Computed values

NiAs-type MgTe in P63/mmc
functional: an optimally tuned hybrid (PBE-based)
tuned percentage of short-range HF exchange: 33.1 %
spread Ω of the Wannier function used in the optimal tuning: 3.19 Å²

CrCuO4Ti in P4122
functional: r2SCAN+U
volume per atom: 10.6 Å³ per atom

CMnMo in Fdd2
functional: DFT-r2SCAN
density: 7.65 g/cc
E_hull (compound itself excluded from the hull): 28 meV atom⁻¹
E_coh: 5.58 eV/atom
electronic density of states at the Fermi level N(E_F): 0.32 per eV per atom

F4Si in I-43m, (110) facet
functional: r2SCAN+D4
surface energy σ: 0.10 J m⁻²

CrHfMn3Ti in R3m
functional: DFT-r2SCAN
density: 8.30 g/cc
E_hull (compound itself excluded from the hull): 8 meV atom⁻¹
E_coh: 4.17 eV/atom
electronic density of states at the Fermi level N(E_F): 0.47 per eV per atom

Al2BiO5 in P21
functional: r2SCAN+rVV10
volume per atom: 11.1 Å³ per atom

Bi4CaFr4Sr3 in P4/nmm
functional: HSE06 with spin-orbit coupling
calculated VBM–CBM gap: 0.67 eV

BCCeCsO6 in Cc
functional: r2SCAN+rVV10
enthalpy of formation: -2.56 eV/atom

Ba8Cu3Nb5O24 in Amm2
functional: DFT-r2SCAN
net magnetic moment μ: 0.00 μB/atom

BaGe2Te3 in R-3c
functional: r2SCAN+rVV10
density: 5.34 g/cc
E_hull (compound itself excluded from the hull): 161 meV atom⁻¹
E_coh: 3.58 eV/atom

Cr3Ge in P4/mmm
functional: DFT-r2SCAN
enthalpy of formation: 0.02 eV/atom

CuS4ScTc in Imm2
functional: DFT-r2SCAN
enthalpy of formation: -1.10 eV/atom

NaSi2W in Cmcm
functional: DFT-r2SCAN
net magnetic moment μ: 0.00 μB/atom

Al6Ge in Cmcm
functional: DFT-r2SCAN
volume per atom: 17.6 Å³ per atom

FeNdO3 in R-3c, (10-14) facet
functional: r2SCAN+U
surface energy σ: 1.16 J m⁻²

Sr4CoFeN4 in P21/m
functional: DFT-r2SCAN
volume per atom: 18.7 Å³ per atom

ZrAs2O5 in C2/c
functional: r2SCAN+rVV10
net magnetic moment μ: 0.00 μB/atom

Fe4MgO8Sr in P-31m
functional: DFT-HSE06
calculated lowest direct bandgap: 4.79 eV
density: 4.45 g/cc

O15Sr4Tc5 in P4/m
functional: DFT-r2SCAN
net magnetic moment μ: 0.00 μB/atom

Li2CuF6 in P42/mnm
functional: DFT-HSE06
calculated lowest direct bandgap: 2.02 eV

BCCr3 in Pnma
functional: DFT-r2SCAN
enthalpy of formation: -0.07 eV/atom

eta-CMn3W3
functional: DFT-r2SCAN
largest atomic magnetic moment: 2.90 μB
saturation magnetic polarisation J_s: 0.40 T
Fermi-level spin polarization magnitude: 10 %

O2Ti in P-31m
functional: r2SCAN+U
enthalpy of formation: -3.21 eV/atom
measured: O2Ti (rutile, P42/mnm): formation enthalpy = -944 kJ/mol (298 K)

double perovskite AgBr6Cs2In
functional: HSEsol
calculated VBM–CBM gap: 1.24 eV
measured: optical gap = 2.36 eV (powder, diffuse reflectance)

Li2Pb2S3 in C2/m, (20-1) facet
functional: DFT-r2SCAN
ionisation energy: 4.27 eV

MgMoO3 in Cc
functional: r2SCAN+U
remark: not an altermagnet
current spin polarization along the optimal direction: 0.00 %
largest altermagnetic band splitting: 0.00 eV
average altermagnetic (AM) splitting of opposite-spin bands: 0.000 eV

CaFeMgTe3 in Cm
functional: DFT-r2SCAN
remark: the magnetic order is undecided
largest atomic magnetic moment: 3.34 μB
saturation magnetic polarisation J_s: 0.02 T
Fermi-level spin polarization magnitude: 10 %
lowest energy among non-FM spin configurations, referenced to FM: -127 meV per magnetic atom

CuMoO4-III in P-1
functional: DFT-HSE06
calculated VBM–CBM gap: 3.33 eV

As4Ni3Ti2 in C2/m
functional: r2SCAN+rVV10
enthalpy of formation: -0.62 eV/atom

As2In4Se3 in P21
functional: r2SCAN+rVV10
volume per atom: 28.7 Å³ per atom

Ga2Ir2Mn7Os in P-4m2
functional: DFT-r2SCAN
net magnetic moment μ: 0.27 μB/atom

BaMn2N2 in I4/mmm, transition: Néel
functional: HSE06 fit to orders, Monte Carlo
Néel temperature from HSE06 energy mapping: 1149 K